DFT results

GaAl$_4$N$_2$P$_3$ [#119] (biaxial ε$_∥$ = -1.6%, (001) plane) was studied in PET-OMat-S (machine-learned potential) (remark: without LO-TO splitting), where its maximum zone-center phonon frequency (no LO-TO splitting) equals 590 cm-1.
CsLiCdTeSe [#20] was studied in PBEsol, where its heat of formation equals -0.97 eV atom⁻¹.
ordered Cd$_{0.75}$Zn$_{0.25}$Se [#160] (pressurized to 1 GPa) was studied in PET-OMat-S+D3(BJ) (machine-learned potential), where its lowest zone-center optical phonon frequency (negative if imaginary) equals 24.91 cm-1.
Within EV93, CaAuBi [P63mc] is found to have a density of electronic states g(E) within roughly 0.2 eV on either side of the Fermi level of 0.136 states/eV per atom.
Within r2SCAN, ZnSnP$_2$ [#115] is found to have a calculated energy band gap of 0.86 eV. Experimentally, ZnSnP2 (chalcopyrite, I-42d) has a band gap of 1.45 eV.
Within PBEsol, NaInSe$_2$ [#5] is found to have a lowest zone-center optical phonon frequency (negative if imaginary) of 45.74 cm-1.
LaYO$_2$ [#166] was studied in MACE-MPA-0 (machine-learned potential) (remark: without LO-TO splitting), where its maximum zone-center phonon frequency (no LO-TO splitting) equals 554 cm-1.
Within r2SCAN, Cs2Pd2PtSe4 [Fmmm] is found to have a mean atomic volume of 29.7 A^3/atom.
Sc2PdCu [P4/mmm] (on the lattice of Sc2PdAg) was studied in r2SCAN, where its average nearest-neighbor distance equals 2.900 Å and its Cu-site bond length averaged over the 8 nearest neighbours equals 2.893 Å.
Within PBEsol, Nb$_2$GaC MAX phase (biaxial ε$_∥$ = -0.75%, (0001) plane) (remark: without LO-TO splitting) is found to have a maximum zone-center phonon frequency (no LO-TO splitting) of 663 cm-1.
LaAl$_2$Si$_2$ [#164] (biaxial ε$_∥$ = +2%, (0001) plane) was studied in r2SCAN-L, where its mean atomic volume equals 22.1 A^3/atom.
MgCu$_2$HfTe$_4$ [#121] (biaxial ε$_∥$ = -1%, (001) plane) was studied in PET-OMAD-S (machine-learned potential), where its mean atomic volume equals 29.1 A^3/atom.
ordered CsMg$_2$Se$_{1.5}$S$_{0.5}$ [#38] was studied in r2SCAN (remark: without LO-TO splitting), where its maximum zone-center phonon frequency (no LO-TO splitting) equals 370 cm-1.
Within WC, ordered Mg$_{0.25}$Hg$_{0.75}$S [#121] (remark: doubtful: the gap is so narrow that the bands may be inverted) is found to have a conduction-band effective mass of 0.05 mₑ.
Mg$_3$ScAg$_4$ [#123] was studied in MACE-MPA-0 (machine-learned potential), where its bulk elastic modulus equals 59 GPa.
HfTiPd [#129] was studied in r2SCAN, where its heat of formation equals -0.48 eV atom⁻¹.
Within PET-OMat-S (machine-learned potential), ordered In$_{0.8}$Al$_{0.2}$N [#119] is found to have a bulk elastic modulus of 130 GPa.
Within WC, BeZnTeS [#8] (remark: doubtful: it includes the strain energy of another functional's geometry) is found to have a heat of formation of -0.60 eV atom⁻¹.
Within PET-OMAD-S (machine-learned potential), AgInSe$_2$ [#166] is found to have a mean atomic volume of 21.7 A^3/atom. Experimentally, AgInSe2 (I-42d) has a volume of 27.27 Å³/atom (diffraction).
Within LDA, CdTi5 [P-6m2] (at 10 GPa) is found to have a mean atomic volume of 15.6 A^3/atom.
Li2In2STe3 [C2] was studied in optB88-vdW (remark: doubtful: it includes the strain energy of another functional's geometry), where its heat of formation equals -0.74 eV atom⁻¹.
Within r2SCAN, AgAl [#99] is found to have a density of electronic states g(E) within roughly 0.2 eV on either side of the Fermi level of 0.317 states/eV per atom.
Within PBEsol, GaAl$_2$N$_3$ [#129] (biaxial ε$_∥$ = +2.4%, (110) plane) (remark: without LO-TO splitting) is found to have a maximum zone-center phonon frequency (no LO-TO splitting) of 751 cm-1.
gamma-InSe [#160] was studied in PET-OMAD-S+D3(BJ) (machine-learned potential), where its directionally averaged lattice thermal conductivity κ$_L$ at 300 K equals 5.581 W/(m K), its lattice thermal conductivity κ$_⊥$ (normal to c) at 300 K equals 7.443 W/(m K), its lattice contribution to the c-axis thermal conductivity at 300 K equals 1.856 W/(m K) and its κ$_l$,avg (300 K, no isotope scattering) equals 5.672 W/(m K). In experiments on it, the thermal conductivity is 1.74 W/(m K) (γ, along c), the thermal conductivity is 8.5 W/(m K) (in the basal plane, 295 K, beam-offset time-domain thermoreflectance) and the thermal conductivity is 0.76 W/(m K) (along c, 295 K, time-domain thermoreflectance).